Na2BeB2O5 (C2/c): theory against experiment

Volume: calculated: DFT (PBEsol) 10.44 Å³/atom; DFT (r2SCAN) 10.27 Å³/atom; r²SCAN+rVV10 10 Å³/atom; DFT (PBE) 10.94 Å³/atom; the RPA on the volume (on PBEsol's orbitals) 10.34 Å³/atom | measured: 10.51 Å³/atom (293 K, diffraction)